Computed values

Formula, Space group, Case, Theory, Remark, Result, observed
EuGeN2, P3m1, -, GGA-PBEsol, -, ΔE_f -0.45 eV atom⁻¹, -
SnCdO3, R32, "+1.6% (11-20) biaxial strain, out-of-plane dimension fixed", GGA-PBE, -, conduction-band effective mass 0.13 m_e, -
AgAl, Pm-3m, -, GGA-PBEsol, -, mean atomic volume 16.2 Å³ per atom, AgAl (R-3m): volume 17.18 Å³/atom (diffraction)
PtPdSi2, Pmn21, +0.5% uniaxial strain along [100], GGA-PBEsol, -, first-shell Pt bond distance (max.) 2.891 angstrom; ⟨ε_⊥⟩ -0.195 %, -
WTe2, -, sheet, PBE0@PBE, -, calculated energy gap 2.10 eV, -
WP2, I4/mmm, at the lattice parameters of WAs2, PBE+D3(BJ), doubtful: it relaxed to a cell whose proportions differ from the given one's by over 8%, average DOS within approximately ±0.2 eV of the Fermi level 0.672 states/eV per atom; average v_F 5.127 10⁵ m/s, -
FePt3, P4/mmm, +2.25% biaxial strain in the (001) plane, GGA-PBEsol, -, "average DOS within approximately ±0.4 eV of the Fermi level 0.929 states/eV per atom; maximum local spin moment 3.218 μ_B; total energy per atom referenced to zero strain 11.72 meV/atom; average in-plane normal stress (+ tensile, − compressive) 5.546 GPa", unstrained FePt3 (Pm-3m): ordered moment 3.3 μB (for Fe)
anti-CdI2-type Ti2O, P-3m1, -1.5% biaxial strain in the (0001) plane, GFN1-xTB (tight binding), -, lowest zone-center optical phonon frequency (negative if imaginary) 154.6 cm⁻¹, -
Sn4SSeTe6, Pm, -, rev-vdW-DF2, -, density 5.981 g cm⁻³; nearest-neighbor distance averaged over all atoms 2.821 angstrom; lattice parameter a 7.191 angstrom; lattice parameter b 4.147 angstrom; c-axis lattice parameter 12.59 angstrom; cell angle beta (conventional cell) 92.10 degrees, -
MoSeTe, P-6m2, -2.4% biaxial strain in the (0001) plane, rev-vdW-DF2, -, "total energy per atom referenced to zero strain 15.95 meV/atom; average in-plane normal stress (+ tensile, − compressive) -4.762 GPa", -
Pd5B, I4/mmm, -2.4% uniaxial deformation along [110], WC, -, average DOS within approximately ±0.2 eV of the Fermi level 0.748 states/eV per atom, -
AlPO4, I-4, "-2.25% (001) biaxial strain, out-of-plane dimension fixed", r²SCAN, -, "total energy per atom referenced to zero strain 2.015 meV/atom; average in-plane normal stress (+ tensile, − compressive) -0.967 GPa", -
LiCsH2O2, Pm, -, GGA-PBEsol, -, lowest zone-center optical phonon frequency (negative if imaginary) -453.3 cm⁻¹, -
PbGe3O8, Cmmm, -, MACE-MPA-0 (machine-learned potential), -, ΔE_f -1.51 eV atom⁻¹, -
CaSnF2I2, -, sheet, GGA-PBEsol, -, in-plane ⟨Y_2D⟩ 54.75 N/m, -
SnSi3C2Ge2, Pmm2, +2% biaxial strain in the (001) plane, GFN1-xTB (tight binding), doubtful: it relaxed to a cell whose proportions differ from the given one's by over 8%, "average DOS within approximately ±0.2 eV of the Fermi level 0.198 states/eV per atom; total energy per atom referenced to zero strain 6.663 meV/atom; average in-plane normal stress (+ tensile, − compressive) 3.207 GPa", -